Crystal; Symmetry; Case; Theory; Remark; Result; measured
α-niobium subcarbide; Pnma; -; r2SCAN meta-GGA; -; volume 14.1 Å3/atom; -
PdHfTe2; P21/c; -; r²SCAN+rVV10; -; incompressibility 31 GPa; -
PdRh2Se4; Fd-3m; point defect Vac_Se^0; r²SCAN+rVV10; -; M_tot(with vacancy) − M_tot(pristine) 0.00 μB; -
wolframite-type nickel molybdate; -; (010) slab, on: anion; r²SCAN+U; -; adsorption energy of atomic hydrogen on a surface anion -0.58 eV; -
Sn3S4; C2/m; point defect Vac_S^0, S-rich; r²SCAN+rVV10; -; formation enthalpy 1.26 eV; -
NiPdSi2; P2_1/m; point defect Vac_Si^0; r²SCAN with the RPA's correction; -; RPA-corrected vacancy formation energy of the most electronegative element 1.21 eV; -
MgAg6Zn6; R-3; (11-20) surface; r2SCAN meta-GGA; -; E_surf 0.96 J/m2; -
ZrCuSiAs; P4/nmm; (111) slab; r2SCAN meta-GGA; -; vacuum work function 4.33 eV; -
Lu7InW8O32; C2; -; r²SCAN+U; -; "maximum atomic magnetic moment μ_max 0.40 μB; magnetization 0.00 T; energy of the lowest non-ferromagnetic order relative to the ferromagnetic state -4 meV per magnetic atom"; -
2H-tungsten telluride; P6_3/mmc; -; r²SCAN+D4; -; E_form -0.09 eV/atom; WTe2 (Pmn21): formation enthalpy -38 kJ/mol (single crystal, 298.15 K, fluorine combustion calorimetry)
Sc16Co24NiIr7; C2/m; (10-1) slab; r2SCAN meta-GGA; -; E_surf 2.08 J/m2; -
Mn3WO6; R-3; -; r2SCAN meta-GGA; -; E_form -2.12 eV/atom; -
In24Al7BN32; P1; (-111) surface; r2SCAN meta-GGA; may be polar; E_surf 1.46 J/m2; -
Hf2Pd3Cu; P4mm; -; r2SCAN meta-GGA; -; incompressibility 168 GPa; -
La3YO; Pm-3m; (110) slab; r²SCAN+rVV10; perhaps lowered by a distortion; E_surf 1.12 J/m2; -
ordered LaTe0.25S0.75; P6_3/mmc; -; r2SCAN meta-GGA; -; "modulus of rigidity 39 GPa; Young's modulus 100 GPa"; -
tetragonal zinc orthotitanate; -; point defect Vac_Zn; the study of a defect (r²SCAN, against HSE06's band edges); -; defect formation energy E_f (EF at midgap, most favorable chemical potentials) 1.02 eV; -
HoPtIn; P-62m; (10-11) slab; r2SCAN meta-GGA; -; E_surf 1.29 J/m2; -
BaTe2O6; Cmcm; -; evGW0 from r²SCAN; -; lowest direct quasiparticle bandgap at the evGW₀ level 4.75 eV; -
GaSb2Te2Cl4; P-1; -; r²SCAN+rVV10; -; volume 30.6 Å3/atom; volume 30.49 Å³/atom (123 K, diffraction)
La3ScO6; R-3; -; r²SCAN+U ΔSCF, scaled to measurement; -; estimated lowest 4f→5d absorption energy of Ce³⁺ 3.03 eV; -
Y3NiRh; P2_1/m; (102) slab, no spin; r2SCAN meta-GGA; perhaps lowered by a distortion; E_surf 1.06 J/m2; -
Mg32WPt16Sn15; Fmm2; -; r2SCAN meta-GGA; -; calculated density 7.83 g/cm3; -
NaSr3TaO6; R-3c; -; a calculation of Ce³⁺'s light (r²SCAN+U ΔSCF and a learned potential's force constants); -; Ce³⁺ emission bandwidth at room temperature (each of the two bands) 247 meV; -
Hf2Ta3B6; Cmmm; -; r2SCAN meta-GGA; -; "calculated density 13.04 g/cm3; signed distance to the hull of all other phases (positive above) 82 meV per atom; cohesive energy (E_coh) 7.54 eV/atom; DOS(EF) 0.18 per eV per atom"; -
Sb8Te9; R-3m; -; r²SCAN+rVV10; -; incompressibility 33 GPa; -
Ti6AuSn; Pm-3; (221) slab; r2SCAN meta-GGA; -; E_surf 2.01 J/m2; -
Ta3SiC2; P63/mmc; interstitial He; r2SCAN meta-GGA; with the framework broken; Eb of one added He atom -3.10 eV; -
InPb3Bi; P2_1/m; -; r2SCAN meta-GGA; -; ρ(300 K) for 8 nm × 8 nm wire from r2SCAN 92.4 uOhm cm; -
GeSb2Se4; R3m; -; r²SCAN+D4; -; calculated Eg 0.26 eV; -
YAl7N8; Cm; -; r2SCAN meta-GGA; -; total magnetic moment per atom 0.00 μB per atom; -
shannonite (dilead oxycarbonate); -; (011) slab; r²SCAN+rVV10; -; "CBM depth below vacuum (semi-local functional) 2.25 eV; semilocal ionisation potential IP = E_vac − EV 6.04 eV"; -